Simulation summary

Task: estimate the DFT (PBEsol) result for monoclinic Mo2WNb2 (C2/m, #12).
Answer: V/N 16.1 Å^3/atom

Q: What does PET-OMat-S (machine-learned potential) give for monoclinic ordered Al0.5Ga0.5As0.25P0.25Sb0.5 (Pm, #6)?
A: The V/N is 26.1 Å^3/atom.

Q: What does LAK give for tetragonal ordered AlAs0.5P0.5 (P-4m2, #115)?
A: The V/N is 22.1 Å^3/atom.

Q: What does DFT (r2SCAN) give for rhombohedral ordered In0.5Ga0.5Sb0.5As0.5 (R3m, #160)?
A: The V/N is 28.9 Å^3/atom.

Q: What does DFT (PBE) give for hexagonal CuBaP (P6_3/mmc, #194)?
A: The V/N is 23.6 Å^3/atom.

Q: What does SevenNet-l3i5 (machine-learned potential) give for V4Co2Ni2Si3Ge (Fmm2)?
A: The V/N is 13.7 Å^3/atom.

In experiments on Sb2Te3 (R-3m), the volume is 31.24 Å³/atom (diffraction).
Task: estimate the PBE+D3(BJ) result for rhombohedral antimony(III) telluride (R-3m, #166).
Answer: V/N 31.4 Å^3/atom

When BeAl2O4 (Pnma) is measured, the volume is 8.16 Å³/atom (diffraction).
Task: estimate the DFT (PBE) result for BeAl2O4 (P21/m).
Answer: V/N 10.6 Å^3/atom

Measurements on GaSe (P63mc) find a volume of 24.41 Å³/atom (diffraction).
Task: estimate the r2SCAN+D3(BJ) result for 4H-gallium(II) selenide.
Answer: V/N 24.5 Å^3/atom

Q: What does MACE-MPA-0 (machine-learned potential) give for tetragonal NbZr2VO8 (I-4, #82)?
A: The V/N is 11.4 Å^3/atom.

When YNbO4 (C2/c) is measured, the volume is 12.36 Å³/atom (diffraction).
Task: estimate the DFT (PBE) result for YNbO4 (P2/c).
Answer: V/N 12.5 Å^3/atom

Task: estimate the PET-MAD-S 1.6 (machine-learned potential) result for WPdSi (Fmm2).
Answer: V/N 14.2 Å^3/atom

Q: What does DFT (PBE) give for orthorhombic TiTaO4 (Cmmm, #65)?
A: The V/N is 11.5 Å^3/atom.

Q: What does PET-OMat-S (machine-learned potential) give for rhombohedral ordered Cd0.2Hg0.2Zn0.6S (R3m, #160)?
A: The V/N is 22.6 Å^3/atom.

Task: estimate the DFT (PBE) result for cubic WV3 (Fm-3m, #225).
Answer: V/N 14.2 Å^3/atom

Task: estimate the DFT (PBEsol) result for orthorhombic ordered Cd0.5Zn0.5O (Cmmm, #65).
Answer: V/N 14.6 Å^3/atom

Task: estimate the DFT (PBE) result for monoclinic AuAgK4Sb2 (C2/m, #12).
Answer: V/N 35.0 Å^3/atom

Task: estimate the DFT (PBEsol) result for monoclinic ordered Ge0.5Sn0.5O2 (C2, #5).
Answer: V/N 18.6 Å^3/atom

Q: What does DFT (PBEsol) give for monoclinic CoIrGe2 (P2_1, #4)?
A: The V/N is 13.4 Å^3/atom.

Q: What does DFT (PBEsol) give for monoclinic NiTi2HfSi4 (Pm, #6)?
A: The V/N is 14.8 Å^3/atom.

In experiments on PdSbTe (P213), the volume is 23.27 Å³/atom (diffraction).
Q: What does DFT (PBE) give for testibiopalladite (PdSbTe)?
A: The V/N is 24.4 Å^3/atom.

Q: What does DFT (PBEsol) give for hexagonal RuAg (P-6m2, #187)?
A: The V/N is 14.9 Å^3/atom.

Task: estimate the DFT-LDA result for orthorhombic BiSrO2Cl (Cmcm, #63).
Answer: V/N 19.0 Å^3/atom

Q: What does DFT-LDA give for rhombohedral Ge2SiN4 (R3m, #160)?
A: The V/N is 9.1 Å^3/atom.